formula & space group & system & measured & method & remark & result \\
\hline
Ga₄Al₃P₂As₅ & R3m, no. 160 & - & - & PBEsol & - & hole mass (harmonic mean over directions) 0.181 m_e \\
MgHg₅SeTe₅ & P3m1, no. 156 & uniaxial strain ε = -1.5% along [11̄00] & - & PBEsol & - & volume 33.1 Å³ per atom \\
VHg & P2₁/m, no. 11 & - & - & PBEsol & - & mean Fermi velocity 2.756 10⁵ m/s \\
In₂Te₂S₃ & C2/m, no. 12 & - & - & r²SCAN+D3(BJ) & - & calculated band gap 0.69 eV \\
Ta16AlGa & C2/m & at 7.5 GPa & - & r2SCAN & - & longest distance from Al to its first shell of neighbours 3.371 Å; change in volume -3.525 % \\
Cs₂NaYbCl₆ & Fm3̄m, no. 225 & +2.4% (001) biaxial strain, out-of-plane dimension fixed & - & PBEsol & - & mean electron effective mass 0.38 electron masses \\
AlNb₂Mo & P4/mmm, no. 123 & - & - & HSE06 & doubtful: it includes the strain energy of another functional's geometry & formation energy -0.23 eV per atom \\
TaPtSi & P6̄2m, no. 189 & - & - & SevenNet-l3i5 (machine-learned potential) & - & formation energy -0.65 eV per atom \\
hcp Sn & P63/mmc & - & Sn (I41/amd): volume = 27.05 Å³/atom (diffraction) & PBEsol & - & volume 26.1 Å³ per atom \\
CrPdNi₆ & P4/mmm, no. 123 & - & - & optPBE-vdW & doubtful: it includes the strain energy of another functional's geometry & formation energy 0.03 eV per atom \\
SrCrF₆ & Fm3̄m, no. 225 & - & - & LDA & doubtful: it includes the strain energy of another functional's geometry & formation energy -3.17 eV per atom \\
Cu₄P₃S₄ & P1̄, no. 2 & - & - & PBEsol & - & calculated smallest direct gap 1.077 eV \\